crystal, space group, lab value, functional, volume per atom [Å³ per atom]
Ru₂PtNi, "P4/mmm, no. 123", -, SevenNet-l3i5 (machine-learned potential), 13.7
BaCu2O2, I41/amd, volume = 16.48 Å³/atom (diffraction), PET-OMAD-S (machine-learned potential), 16.1